Simulation summary

With r2SCAN meta-GGA, we obtain for InP an average volume per atom of 25.7 Å3/atom. Measurements on InP (F-43m) find a volume of 25.41 Å³/atom (diffraction).